We ran PET-OMAD-S (machine-learned potential) on MgZnSn in F-43m and found that its cell volume per atom is 21.3 Å^3/atom.
We ran DFT-PBEsol on CdCS3 in R-3c and found that its cell volume per atom is 19.6 Å^3/atom.
We ran DFT-r2SCAN on TaNbN2 in P-6m2 (1 + 1 superlattice) and found that its cell volume per atom is 10.8 Å^3/atom.
When TaRhCo2 in P4/mmm is calculated with DFT-PBEsol, the cell volume per atom is 12.5 Å^3/atom.
When Au2S in Pn-3m (at 4 GPa) is calculated with PET-MAD-S 1.6 (machine-learned potential), the cell volume per atom is 23.5 Å^3/atom. In experiments on Au2S (Pn-3m) at ambient pressure, the volume is 21.09 Å³/atom (diffraction).
When AlCu in Pmma is calculated with SevenNet-0 (machine-learned potential), the cell volume per atom is 13.3 Å^3/atom. Measurements on AlCu (C2/m) find a volume of 14.03 Å³/atom (diffraction).
When L11 PtCu in R-3m (+3% biaxial strain in the (0001) plane) is calculated with DFT-PBEsol, the cell volume per atom is 13.9 Å^3/atom.
We ran DFT-PBEsol on B4 MgSe and found that its cell volume per atom is 26.1 Å^3/atom.
We ran DFT-PBEsol on SrGaGeH in P3m1 and found that its cell volume per atom is 18.6 Å^3/atom.
When B2 PdCu in Pm-3m (-2.4% biaxial strain in the (001) plane) is calculated with DFT-PBEsol, the cell volume per atom is 12.9 Å^3/atom. As measured, unstrained PdCu (Pm-3m) has a volume of 13.34 Å³/atom (diffraction).
When AlB2-type YB2 (+0.75% biaxial strain in the (10-10) plane) is calculated with PET-MAD-S 1.6 (machine-learned potential), the cell volume per atom is 12.4 Å^3/atom. As measured, unstrained YB2 (P6/mmm) has a volume of 11.98 Å³/atom (diffraction).
When YScIn2N4 in P4mm is calculated with PET-OMat-S+D3(BJ) (machine-learned potential), the cell volume per atom is 12.8 Å^3/atom.
We ran PBE+D3(BJ) on ordered Zn0.5Cd0.5CO3 in R-3 and found that its cell volume per atom is 10.6 Å^3/atom.
We ran PET-OMAD-S (machine-learned potential) on BaPbF4 in P4/mmm and found that its cell volume per atom is 18.2 Å^3/atom.
We ran DFT-PBEsol on spinel Mg2GeO4 (+1.5% biaxial strain in the (001) plane) and found that its cell volume per atom is 10.2 Å^3/atom. In the lab, unstrained Mg2GeO4 (Fd-3m) shows a volume of 10.01 Å³/atom (diffraction).
We ran DFT-PBEsol on Ta3TiC4 in Pm-3m and found that its cell volume per atom is 10.7 Å^3/atom.